Computed values

Pb6S3SeTe2 in C2/m by DFT (r2SCAN) -> calculated band gap 0.8 eV
CaIn$_{2}$Te$_{4}$ in I-4, #82 by AM05 -> volume 35 Å³ per atom
Sr3Mg3N4 in P2/m by DFT-PBE (remark: without LO-TO splitting) -> highest zone-center phonon frequency 690 cm⁻¹
L12 NbRh$_{3}$ by vdW-DF-cx -> bulk modulus 282 GPa
InO$_{7}$ScSi$_{2}$ in C2, #5 by SevenNet-l3i5 (machine-learned potential) -> shear modulus (Hill average) 63.93 GPa, Young's modulus (Hill average) 168.3 GPa, Poisson's ratio (Hill average) 0.316, longitudinal speed of sound in a polycrystal 7.640 km/s, transverse speed of sound in a polycrystal 3.959 km/s, elastic Debye temperature 574.1 K
HgTe$_{4}$Zn$_{3}$ in P3m1, #156 by PBEsol+D3(BJ) -> volume 28 Å³ per atom
L12 MnPd$_{3}$ by DFT (r2SCAN) -> volume 15 Å³ per atom [measured: MnPd3 (I4/mmm): volume = 14.83 Å³/atom (diffraction)]
FeNi$_{6}$Pt in P4/mmm, #123, +1.5% [001] uniaxial strain, lateral dimensions fixed by EAM (force field) -> energy relative to the unstrained cell 1.699 meV/atom, uniaxial stress, positive in tension 3.210 GPa
Al$_{3}$N$_{4}$Y in Pm-3m, #221 by DFT (LDA) -> volume 10 Å³ per atom
SnGe3Se4 in Pm, +0.75% biaxial strain in the (001) plane by DFT (LDA) -> hole mass (harmonic mean over directions) 0.409 m_e
GaN$_{2}$Sc in P3m1, #156, 3 GPa by DFT (r2SCAN) -> volume 13 Å³ per atom
SbTe4 in P4/mcc by DFT-PBE -> volume 34 Å³ per atom
Cd4SSeTe2 in Pm by PET-MAD-S 1.6 (machine-learned potential) -> bulk modulus 44 GPa
CoCu3 in Cmmm, +1% uniaxial strain along [100] by DFT-PBE -> density of states within about 0.2 eV of the Fermi level 0.678 states/eV per atom, mean Fermi velocity 3.447 10⁵ m/s, spin polarisation near the Fermi level -49.05 %, largest spin moment on one atom 1.337 μB
TaSbS5 in I4mm by MACE-MPA-0 (machine-learned potential) (remark: without LO-TO splitting) -> highest zone-center phonon frequency 443 cm⁻¹
HfMgO$_{8}$Ta$_{2}$ in P2, #3 by TPSS (remark: doubtful: it includes the strain energy of another functional's geometry) -> formation energy -3.1 eV per atom